DFT (LDA) run on 1T-chromium disulfide, -1.2% uniaxial strain along [1-100] finished: magnetic moment = 0.68 μB per atom
DFT (LDA) run on germanium oxide (P4₁2₁2, no. 92) finished: shear modulus (Hill average) = 22.92 GPa, Young's modulus (Hill average) = 49.41 GPa, elastic constant C11 = 41.92 GPa, elastic constant C12 = 1.83 GPa, elastic constant C13 = 11.29 GPa, elastic constant C33 = 44.52 GPa; vs experimental value: GeO2 (amorphous, glass): Young's modulus 43.3 GPa; GeO2 (amorphous, vitreous): shear modulus 18.1 GPa (298 K)
DFT-PBE run on Cd₈SSe₄Te₃ (P3m1, no. 156), +0.5% biaxial strain in the (0001) plane finished: lattice constant a = 4.495 Å, lattice constant c = 29.12 Å, density = 5.311 g/cm³, mean distance to the nearest neighbour = 2.710 Å, shortest distance from Cd to its first shell of neighbours = 2.570 Å, longest distance from Cd to its first shell of neighbours = 2.869 Å
DFT-PBEsol run on TaMo (R-3m) finished: density = 13.64 g/cm³, mean distance to the nearest neighbour = 2.727 Å, lattice constant a = 3.062 Å, lattice constant c = 12.46 Å, mean distance from the Ta site to its 6 nearest neighbours = 2.727 Å
DFT-PBE run on GaIn₂As₃ (Cmcm, no. 63), at 6 GPa finished: density of states within about 0.4 eV of the Fermi level = 0.480 states/eV per atom
DFT-PBEsol run on Ta₂NbN₃ (Pmm2, no. 25), +2% uniaxial strain along [010] finished: theoretical band gap = 0.00 eV
HSE03 run on MnFeCr₄S₈ (F4̄3m, no. 216) (remark: not the ground state) finished: largest spin moment on one atom = 4.357 μB
DFT-PBEsol run on CuBi (P6₃/mmc, no. 194), +2.4% uniaxial strain along [1-100] (remark: without LO-TO splitting) finished: highest zone-center phonon = 206 cm⁻¹
HSE06@PBE run on α-caesium lead iodide finished: theoretical band gap = 1.88 eV
PET-OMat-S (machine-learned potential) run on Zn3STe2 (Cm), -3% biaxial strain in the (010) plane finished: energy relative to the unstrained cell = 14.41 meV/atom, mean in-plane stress, positive in tension = -3.045 GPa
GW (G0W0 from PBE) run on Mg₃PAs (Cmme, no. 67), +2.4% uniaxial strain along [001] finished: theoretical smallest direct gap = 1.124 eV
DFT-PBE run on Cd₅S₂Se₂Te (I4̄m2, no. 119) (remark: doubtful) finished: hole mass (harmonic mean over directions) = 0.177 m_e
HSEsol run on TiHf₂O₆ (C222, no. 21), +2.4% shear strain between [100] and [010] (remark: doubtful: it includes the strain energy of another functional's geometry) finished: energy relative to the unstrained cell = 0.770 meV/atom
MACE-MPA-0 (machine-learned potential) run on spinel MgRh₂O₄ (Fd3̄m, no. 227) finished: bulk modulus = 155 GPa
WC run on gold dioxide (Fd3̄m, no. 227) (remark: doubtful: it includes the strain energy of another functional's geometry) finished: formation energy = 0.33 eV per atom
DFT-PBE run on ilmenite magnesium metatitanate finished: elastic constant C33 = 255.1 GPa, elastic constant C44 = 73.06 GPa, Poisson's ratio (Hill average) = 0.277, longitudinal speed of sound in a polycrystal = 8.473 km/s, transverse speed of sound in a polycrystal = 4.704 km/s, elastic Debye temperature = 711.9 K; vs experimental value: longitudinal speed of sound 8.38 km/s (ilmenite structure, polycrystal), transverse speed of sound 4.49 km/s (ilmenite structure, polycrystal), Debye temperature 687 K (from elastic constants, from the density and sound velocities measured by Liebermann)